In experiments on AgGaTe2 (I-42d), the volume is 29.51 Å³/atom (diffraction).
Task: estimate the mBEEF result for silver gallium telluride (P-4m2).
Answer: mean atomic volume 30.6 Å³/atom

Experiment gives Mn2As2O7 (C2/m) a volume of 12.57 Å³/atom (295 K, diffraction).
Q: What does DFT-PBEsol give for manganese(II) pyroarsenate (C2/m) (AFM, alternating (001) planes)?
A: The mean atomic volume is 12.7 Å³/atom.

Q: What does DFT (r2SCAN) give for NbCu2Co (P4/mmm)?
A: The mean atomic volume is 12.8 Å³/atom.

Q: What does DFT (LDA) give for ScSn2TaO6 (Fm-3m)?
A: The mean atomic volume is 12.8 Å³/atom.

Task: estimate the DFT (r2SCAN) result for stannite CCdTS (-0.5% axial strain in the [110] direction).
Answer: mean atomic volume 21.2 Å³/atom

Q: What does DFT (r2SCAN) give for V8CrMo3 (C2/m) (+0.5% biaxial strain parallel to (100))?
A: The mean atomic volume is 13.7 Å³/atom.

Task: estimate the PET-OMat-S (machine-learned potential) result for In8NAs4Sb3 (R3m).
Answer: mean atomic volume 30.4 Å³/atom

Task: estimate the DFT-PBEsol result for Li3BiTe4 (I4/mmm).
Answer: mean atomic volume 26.2 Å³/atom

Task: estimate the SOGGA11 result for Ti8Ru (I4/mmm) (under 12 GPa pressure).
Answer: mean atomic volume 15.8 Å³/atom

Task: estimate the GFN1-xTB (tight binding) result for CoNiSi4 (Pmmn) (-1.5% biaxial strain in the (100) plane) (remark: doubtful: it relaxed to a cell whose proportions differ from the given one's by over 8%).
Answer: mean atomic volume 14.3 Å³/atom

Q: What does PET-OMat-S (machine-learned potential) give for RbSrCl3 (R-3)?
A: The mean atomic volume is 37.5 Å³/atom.

Task: estimate the DFT (r2SCAN) result for SnIn2GeP4 (Fmm2).
Answer: mean atomic volume 24.0 Å³/atom